Computed values

According to r²SCAN, Cu2SiTe2Se [Cmc2_1, #36] has a crystal density of 5.61 g cm⁻³, an E_compound − E_competing phases of 65 meV/atom and a cohesive energy E_c of 3.41 eV/atom.
According to r²SCAN, Y4Ni3Zn [Pmm2, #25] has a net magnetization of 0.00 Bohr magnetons per atom.
According to r²SCAN, Zr3GaC [Pm-3m] has a √⟨v_F²⟩ of 4.40 10⁵ m/s, a plasma frequency along the a axis of 3.42 eV, an ω_p,b of 3.42 eV and a plasma frequency ω_p along c of 3.42 eV.
According to r²SCAN, Mn5Ga6 [C2/m, #12] (no spin) has a mean atomic volume of 13.0 Å³/atom.
According to r²SCAN with the gap of HSE06, with independent particles, Pr2W3O12 [C2/c] has a film extinction coefficient at 193 nm of 0.61 and a real part of the film's complex refractive index at 193 nm of 2.70.
At the r²SCAN level, Ba2CePtO6 [Fm-3m, #225] shows a net magnetization of 0.00 Bohr magnetons per atom.
According to r²SCAN+U+rVV10, rhombohedral CuFeO2 (remark: without scattering by spins) has a lattice thermal conductivity along the a axis at 300 K from the Boltzmann transport equation with r2SCAN+U of 18.14 W/m-K, a lattice thermal conductivity along the b axis at 300 K (BTE, r2SCAN+U) of 18.14 W/m-K, a r²SCAN+U Boltzmann transport lattice thermal conductivity κ_lat along [001] at 300 K of 35.01 W/m-K, a r2SCAN+U BTE mean phonon thermal conductivity at 300 K neglecting phonon-isotope scattering of 24.11 W/m-K and a highest directional κ_L at 300 K (vdW-corrected r²SCAN+U) of 35.01 W/m-K. In experiments on it, the thermal conductivity is 8.6 W/(m K) (301 K).
According to Boltzmann equation in r²SCAN+rVV10, with Te's mass set to 178.5, HfTeSe4 [P2/m, #10] (temperature: 300, mass of: Te, mass: 178.5) has an off-diagonal share of the phonon thermal conductivity at 300 K from r2SCAN Boltzmann transport with one atomic species assigned a different mass of 3.07 %, a four-phonon contribution to the total scattering rate of heat-carrying phonons at 300 K with one element's mass modified (BTE, r2SCAN) of 10.0 %, a phonon mean free path at 50% cumulative lattice thermal conductivity at 300 K (BTE, r2SCAN, one element's mass changed) of 60.7 nm, a lattice thermal conductivity along the a axis at 300 K from the Boltzmann transport equation in r2SCAN with the atomic mass of one element changed of 1.33 W/m-K, a b-axis lattice thermal conductivity at 300 K (BTE, r2SCAN) with the atomic mass of one element changed of 5.98 W/m-K and a r²SCAN Boltzmann transport lattice thermal conductivity κ_lat along c at 300 K with an artificial mass for one element of 5.96 W/m-K.
According to r²SCAN+rVV10, In4SnSe4 [Pa-3, #205] (remark: without LO-TO splitting) has an ω_max(Γ) of 220 cm-1.
At the PBE0 level, Ca5(BO3)3F [Cm, #8] shows a calculated energy gap of 6.73 eV.
At the r²SCAN level, Sc4NiAu3 [P4/mmm, #123] shows a crystal density of 9.34 g cm⁻³, an E_compound − E_competing phases of 17 meV/atom, a cohesive energy E_c of 4.63 eV/atom and a N(E_F) of 0.63 per eV per atom.
At the r²SCAN level, Ti6GaSb [Pm-3, #200] shows a highest magnetic moment on any atom of 0.67 Bohr magnetons, a magnetic polarization J of 0.00 T, an absolute spin polarisation at the Fermi level of 0.00 % and an energy of the lowest non-ferromagnetic order relative to the ferromagnetic state of -7 meV per magnetic atom.